Simulation summary

ordered In₀.₅Ga₀.₅S₀.₅Se₀.₅ [R3m, No. 160] by LDA (VWN) => theoretical E_g 0.34 eV
(010)-oriented ordered Ni₂Ge₀.₅Si₀.₅ surface [Pmn2₁, No. 31], 5.0 Å slab by DFT (PBEsol) => theoretical E_g 0.00 eV
(112̄0)-oriented CaCd₂As₂ surface [P3̄m1, No. 164], 8.9 Å slab by HSE06@PBE => theoretical E_g 0.88 eV
(100)-oriented RuCoGeSi surface [P2₁, No. 4], 13.9 Å slab by DFT (LDA) => theoretical E_g 0.00 eV
(100)-oriented C54-TiSi₂ surface, 3.6 Å slab by DFT (PBEsol) => theoretical E_g 0.00 eV; vs measured: bulk TiSi2 (Fddd): band gap 0 eV (a metal, no gap)
ordered Sn₀.₅Ge₀.₅O₂ [I4̄m2, No. 119] by DFT (PBEsol) => theoretical E_g 1.29 eV
zinc-blende GaN [F4̄3m, No. 216] by GLLB-SC => theoretical E_g 2.68 eV; vs measured: band gap 3.3 eV (zincblende, extrapolated to 0 K)
GeBi₂Te₄ [R3m, No. 160], freestanding sheet, number of layers: 1 by hybrid DFT (HSE06) => theoretical E_g 0.56 eV; vs measured: bulk GeBi2Te4 (trigonal, R-3m): band gap 0.19 eV
(001)-oriented C49 ZrSi₂ surface, 7.3 Å slab by DFT (PBE) => theoretical E_g 0.00 eV; vs measured: bulk ZrSi2 (Cmcm): band gap 0 eV (metallic, no gap)
Na2BrCl [P4/mmm], (110) surface, 14.4 Å film by PBE0@PBE => theoretical E_g 6.60 eV
(100)-oriented monoclinic Ga₂O₃ surface, 11.9 Å slab by HSE06@PBE => theoretical E_g 3.97 eV; vs measured: bulk Ga2O3 (β, C2/m): optical gap 4.7 eV (single crystal, (100) face, UV transmission)
α-PbO2-type SnO2 [Pbcn], (100) surface, 7.2 Å film by HSE06@PBE => theoretical E_g 2.69 eV; vs measured: SnO2 (Pbcn): band gap 3.79 eV (film, (100) face, optical transmittance)
NbMoGe₂Si₂ [P1, No. 1] by DFT (PBE) => theoretical E_g 0.00 eV
γ-Si₃N₄ [Fd3̄m, No. 227] by HSE06@PBE => theoretical E_g 4.73 eV; vs measured: band gap 5.05 eV
(001)-oriented La₂SO₆ surface [C2/c, No. 15], 11.9 Å slab by DFT (PBEsol) => theoretical E_g 3.95 eV; vs measured: bulk La2SO6 (monoclinic, C2/c): band gap 5.3 eV
β-Ge₃N₄ by PBE+D3(BJ) => theoretical E_g 1.87 eV
Ti₂BC [P2₁/m, No. 11] by DFT (PBEsol) => theoretical E_g 0.00 eV
ordered SrTe₀.₅S₀.₅ [P4/mmm, No. 123] by r2SCAN0 => theoretical E_g 3.63 eV
wurtzite InN [P63mc], (11-20) surface, 7.1 Å film by hybrid DFT (HSE06) => theoretical E_g 1.30 eV; vs measured: bulk InN (P63mc): band gap 0.7 eV (photoluminescence)
In2CO [P3m1], (11-20) surface, 7.4 Å film by DFT (PBEsol) (remark: doubtful: the gap is so narrow that the bands may be crossed or inverted) => theoretical E_g 0.02 eV
(112̄0)-oriented In₂AlP₃ surface [P3m1, No. 156], 8.2 Å slab by DFT (PBE) => theoretical E_g 1.48 eV
ordered Ge₀.₈Si₀.₂ [C2/m, No. 12] by rev-vdW-DF2 => theoretical E_g 0.16 eV; vs measured: Ge0.8Si0.2 (diamond, random alloy, Fd-3m): band gap 0.85 eV (300 K)
Cu2InAlO4 [P-3m1] by hybrid DFT (HSE06) => theoretical E_g 2.10 eV
CoF3 [R-3c], (10-10) surface, 7.4 Å film by DFT (r2SCAN) (remark: not the ground state) => theoretical E_g 0.98 eV